Within r2SCAN, ScSi2 in Cmcm is found to have a calculated band gap of 0.00 eV.
Within HSE06, LiMgN in I4̄, #82 is found to have a calculated band gap of 3.56 eV. Experimentally, LiMgN (alloy, Fm-3m) has a band gap of 3.2 eV (photoacoustic spectroscopy).
cubic double perovskite Ba₂BiTaO₆ was studied in HSE06, where its calculated band gap equals 3.72 eV. Experimentally, Ba2BiTaO6 (R-3) has a band gap of 3.2 eV (film, 40 nm, optical absorption).
ScMn₂Ni₄Si₂ in I4/mmm, #139 was studied in r2SCAN, where its calculated band gap equals 0.00 eV.
K₃CoO₂(O₂) in Pmma, #51 was studied in HSE06, where its calculated band gap equals 0.54 eV.
Ce₄Ni₃Pt in Pmm2, #25 was studied in r2SCAN, where its calculated band gap equals 0.00 eV.
Within HSEsol, Sr₂SiSe₄ in P2₁, #4 is found to have a calculated band gap of 3.34 eV.
K₂CdSiS₄ in C2, #5 was studied in r²SCAN+rVV10, where its calculated band gap equals 3.23 eV.
Within r2SCAN, MnCo₄Cd in F4̄3m, #216 is found to have a calculated band gap of 0.00 eV.
Within r2SCAN, Ca₃MnFe₂O₈ in Pmn2₁, #31 is found to have a calculated band gap of 1.68 eV.
MnCrS2 in P-4m2 was studied in r2SCAN, where its calculated band gap equals 0.00 eV.
Th(SeO₃)₂ in C2/c, #15 was studied in HSE06, where its calculated band gap equals 5.99 eV.
Within r2SCAN, LiLaTc₂O₆ in Pmc2₁, #26 is found to have a calculated band gap of 1.41 eV.
AgScP2Se6 in P-31c was studied in HSE06, where its calculated band gap equals 2.39 eV.
layered perovskite K₂NiF₄ was studied in HSE06, where its calculated band gap equals 6.32 eV.
SrGd₆Pd₃ in P6₃mc, #186 was studied in r2SCAN, where its calculated band gap equals 0.00 eV.
Within HSE06, HfTi3O8 in P-4m2 is found to have a calculated band gap of 3.67 eV.
InSeBr in R3m, #160 was studied in HSE06, where its calculated band gap equals 2.34 eV.
Within r2SCAN, Ca₂Fe₃O₈ in P1̄, #2 is found to have a calculated band gap of 1.17 eV.
Ta₂Mo₂O₁₁ in R3̄m, #166 was studied in HSE06, where its calculated band gap equals 4.04 eV.
TiF₄ in I4/mmm, #139 was studied in r2SCAN, where its calculated band gap equals 3.48 eV.
TiSbI₃Cl₄ in P6₃mc, #186 was studied in HSE06, where its calculated band gap equals 2.37 eV.
Within r2SCAN, Rb₂AuRhCl₆ in Fm3̄m, #225 is found to have a calculated band gap of 0.43 eV.
KCaAs in P6₃/mmc, #194 was studied in HSE06, where its calculated band gap equals 1.44 eV.
PrMg3 in Fm-3m was studied in r²SCAN+rVV10 (remark: 4f levels left out), where its calculated band gap equals 0.00 eV.
Within r2SCAN, Y2SnS4 in Fd-3m is found to have a calculated band gap of 1.58 eV.
Fe₂O₃ in C2/m, #12 was studied in r²SCAN+U, where its calculated band gap equals 2.24 eV. In the lab, Fe2O3 (hematite (corundum type), R-3c) shows a band gap of 2.0 eV (literature experiment).
Within an optimally tuned hybrid with spin-orbit coupling, Cs2Se in Fm-3m is found to have a calculated band gap of 3.77 eV.
Within DD-r²SCANH with spin-orbit coupling, MgTa2S4 in Pnnm is found to have a calculated band gap of 0.95 eV.
Within HSE06, RhVO₄ in Cmcm, #63 is found to have a calculated band gap of 0.41 eV.
Within PBE, Na₃BS₃ in P321, #150 is found to have a calculated band gap of 2.43 eV.
K₃Cu₃Si₂O₇ in R32, #155 was studied in HSE06, where its calculated band gap equals 3.61 eV.